DFT results

Crystal & Symmetry & System & Functional & Atomic volume [Å³/atom] & experiment \\
\hline
tetragonal AgLaZnIn2 & I-4m2 & - & r2SCAN meta-GGA & 24.0 & - \\
SrSb & Immm & - & PET-OMat-S (machine-learned potential) & 40.0 & - \\
hexagonal Hf5TiS6 & P-62m & +1% (0001) biaxial strain & DFT (PBEsol) & 16.5 & - \\
chalcopyrite MgGeAs2 & - & - & LAK & 25.6 & - \\
monoclinic Co8AgPd & C2/m & - & MACE-MPA-0 (machine-learned potential) & 12.2 & - \\
famatinite Cu3SbS4 & - & - & optB88-vdW & 20.6 & volume = 19.49 Å³/atom (diffraction) \\
orthorhombic LaYO3 & Imma & - & r2SCAN+rVV10 & 15.3 & - \\
monoclinic Mg2Sn3O8 & C2/m & - & DFT (PBEsol) & 12.5 & - \\
Rb2PbZnF6 & Fm-3m & at 7.5 GPa & r2SCAN meta-GGA & 15.8 & - \\
orthorhombic BaSi2 & - & -2% [010] uniaxial strain & CHGNet 0.3.0 (machine-learned potential) & 29.5 & unstrained BaSi2 (Pnma): volume = 29.03 Å³/atom (diffraction) \\
ScCo2Sn & Fm-3m & at 5 GPa & DFT (PBEsol) & 13.9 & ScCo2Sn (Fm-3m) at ambient pressure: volume = 14.81 Å³/atom (diffraction) \\
orthorhombic CaZnMg2O4 & Pmm2 & - & r2SCAN meta-GGA & 10.5 & - \\
monoclinic Cu2AgZn & Pm & - & DFT (PBEsol) & 13.3 & - \\
Sb2O3 & P31c & - & DFT (PBEsol) & 14.7 & Sb2O3 (Fd-3m): volume = 17.34 Å³/atom (diffraction) \\
LiScSn2O6 & R3 & -2.4% uniaxial strain along [0001] & N12 & 11.2 & - \\
cubic spinel ZnGa2O4 & - & +3% [110] uniaxial strain & r2SCAN meta-GGA & 10.4 & - \\
tetragonal Hf2TaCN2 & I4mm & - & DFT (PBEsol) & 11.3 & - \\
monoclinic Cd2Ge2AsP3 & C2 & +2% [100] uniaxial strain & r2SCAN+rVV10 & 23.0 & - \\
monoclinic Ag2CdGeSe3Te & Cm & - & DFT (PBEsol) & 27.0 & - \\
cubic Hf3TiZn4 & Im-3m & - & SevenNet-l3i5 (machine-learned potential) & 17.5 & - \\
Pb3SnO6 & R-3 & at 3 GPa & PBEsol0 & 13.6 & - \\
rhombohedral Sc2ZrN2 & R-3m & - & optB88-vdW & 14.4 & - \\
hexagonal Sc3PtGa2Al3 & P-62m & - & N12 & 17.2 & - \\
Y3ZnAl3Si2 & P-62m & - & r2SCAN+SOC & 19.5 & - \\